crystal & space group & case & theory & remark & result & observed \\
\hline
MoO3 & R3 & - & r2SCAN+U & - & calculated lowest direct bandgap 3.11 eV & MoO3 (orthorhombic alpha-MoO3, Pnma): smallest direct gap 3.2 eV (nanostructure, diffuse reflectance spectroscopy) \\
monoclinic lanthanum cerium nitride La6Ce3N10 & C2/m & - & PBEsol & - & crystal density 6.76 g/cc & - \\
trigonal magnesium titanium nitride Mg2Ti5N4 & P-3m1 & - & r2SCAN & - & formation enthalpy -1.4 eV per atom & - \\
Pt2B & P-3m1 & - & r2SCAN & - & bulk modulus 226 GPa & - \\
cubic intermetallic Co2FeGa & Fm-3m & - & HSE06 & - & calculated E_gap 0.0 eV & band gap 0 eV (metallic, no gap) \\
tetragonal thallium barium lanthanum oxide Tl2BaLa2O7 & P42/mnm & - & r2SCAN & - & magnetic moment 0.0 μB per atom & - \\
cubic zirconium carbide Zr8C7 & Fm-3m & - & r2SCAN & - & magnetic moment 0.0 μB per atom & - \\
rhombohedral Ca6Cd2As2S5 & R-3m & (10-17) face & r2SCAN & perhaps lowered by a distortion & specific surface energy 0.7 J/m2 & - \\